ZnSiO3 [C2/m, #12] was studied in PBE+D3(BJ), where its hole mass (harmonic mean over directions) equals 1.473 m_e.
Within PET-OMat-S (machine-learned potential), LiAgCl2 [R-3m, #166] is found to have an elastic constant C44 of 1.45 GPa.
tetragonal TiBaO3 (+0.75% biaxial strain in the (001) plane) was studied in PBEsol, where its lowest optical phonon at the zone centre (negative if imaginary) equals -168.4 cm⁻¹, its mean electronic relative permittivity equals 6.386 and its long-wavelength refractive index (mean over directions) equals 2.527. In experiments on unstrained TiBaO3 (P4mm), the electronic permittivity is 5.4. In experiments on unstrained TiBaO3 (perovskite, P4mm), the refractive index is 2.4.
MoTaN2 [P-6m2, #187] was studied in TPSS, where its density of states within about 0.2 eV of the Fermi level equals 0.472 states/eV per atom and its mean Fermi velocity equals 4.616 10⁵ m/s.
Within GFN1-xTB (tight binding), WMoSe4 [P-6m2] (remark: doubtful: it relaxed to a cell whose proportions differ from the given one's by over 8%) is found to have a volume of 19.3 Å³/atom.
Within MACE-MPA-0 (machine-learned potential), β-TaNO is found to have a formation energy of -2.05 eV/atom.
Pt3Ag [Cmmm] (-1% uniaxial strain along [001]) was studied in EAM (force field), where its volume equals 15.0 Å³/atom. As measured, unstrained Pt3Ag (Pm-3m) has a volume of 14.83 Å³/atom (diffraction).
Within PBEsol, a 2D form of GaSbSeTe2 (remark: doubtful: the gap is so narrow that the bands may be crossed or inverted) is found to have a calculated smallest direct gap of 0.760 eV.
zinc-blende SnC was studied in PBEsol, where its calculated smallest direct gap equals 0.777 eV.
Within LDA, CdZnTe2 [P-4m2, #115] is found to have a lowest optical phonon at the zone centre (negative if imaginary) of 44.56 cm⁻¹.
Sn2GeSi [P-4m2, #115] (-1% uniaxial strain along [110]) was studied in r2SCAN, where its energy relative to the unstrained cell equals 0.672 meV/atom and its uniaxial stress, positive in tension equals -0.728 GPa.
Al4CuPt [Cmmm, #65] was studied in PBE, where its volume equals 17.2 Å³/atom.